compound; space group; expt.; theory; atomic volume [Å3/atom]
ZrMoSe2Te2; P-6m2, no. 187; -; r²SCAN+rVV10; 25
In2AlGaPAs3; Cm, no. 8; -; optPBE-vdW; 26
Se; P3_221, no. 154; Se (P21/c): volume = 29.25 Å³/atom (150 K, diffraction); HSE06+D3; 31
InGaPAs; Pmn21; -; DFT (r2SCAN); 24
Pt4Rh6LiAu; I4/mmm, no. 139; -; DFT (r2SCAN); 14
Y2MoWO8; C2, no. 5; -; MACE-MPA-0 (machine-learned potential); 13
GeSi5C5Sn; P3m1; -; GFN1-xTB (tight binding); 13
Cd3Mg2Te5; Imm2; -; DFT (r2SCAN); 35